{"compound": "Sc4Se5", "space_group": "I4/mmm", "method": "r2SCAN+rVV10", "formation energy [eV atom⁻¹]": -1.82}
{"compound": "Sr3SnOSe4", "space_group": "Pmc2_1", "method": "r²SCAN", "density [g/cm^3]": 4.83, "energy relative to the most stable decomposition products [meV/atom]": 17, "cohesive energy [eV atom⁻¹]": 4.35}
{"compound": "Ni2Pd6Sb", "space_group": "Immm", "method": "r²SCAN", "remark": "the magnetic order is undecided", "maximum local moment m_max [Bohr magnetons]": 1.03, "magnetization [T]": 0.00, "absolute spin polarisation at the Fermi level [%]": 0.00, "energy advantage of parallel spin alignment over the best alternative arrangement [meV per magnetic atom]": -2.4}
{"compound": "CaNiIn2O5", "space_group": "P2/m", "method": "r2SCAN+U", "maximum local moment m_max [Bohr magnetons]": 1.66, "magnetization [T]": 0.00, "energy advantage of parallel spin alignment over the best alternative arrangement [meV per magnetic atom]": -68}
{"compound": "LiAlH4", "space_group": "P21/c", "system": "element: Al, hole: whole", "method": "r2SCAN, with a whole hole", "Al K-edge energy at the first inflection point (full core hole) [eV]": 1562.6, "full-core-hole first-peak position in Al 1s XAS [eV]": 1563.3, "cross-section σ at the first aluminum K-edge NEXAFS peak with a full 1s hole [Mb]": 0.330, "Al K-edge XAS energy at maximum intensity, E_max (FCH) [eV]": 1563.3}
{"compound": "Cu3FeGaRh3O9", "space_group": "P3m1", "method": "r2SCAN+U", "formation energy [eV atom⁻¹]": -1.15}
{"compound": "BaY2Mg2C3", "space_group": "P21/m", "method": "r²SCAN", "remark": "the magnetic order is undecided", "net magnetization [μB per atom]": 0.01}
{"compound": "NaBaB11C", "space_group": "P4mm", "method": "r2SCAN+rVV10", "formation energy [eV atom⁻¹]": -0.33}
{"compound": "V2O3", "space_group": "Fddd", "method": "r²SCAN", "atomic volume [Å3/atom]": 10.3, "observed": "V2O3 (R-3c): volume = 9.86 Å³/atom (diffraction)"}
{"compound": "Bi2MgSnO8", "space_group": "Imm2", "method": "HSE", "calculated minimum direct energy gap [eV]": 0.91}
{"compound": "NaIn3", "space_group": "C2/m", "system": "(101) surface", "method": "r²SCAN", "surface formation energy [J/m2]": 0.46}
{"compound": "Y2RuO5", "space_group": "I4/m", "method": "r²SCAN", "calculated bandgap energy [eV]": 1.02}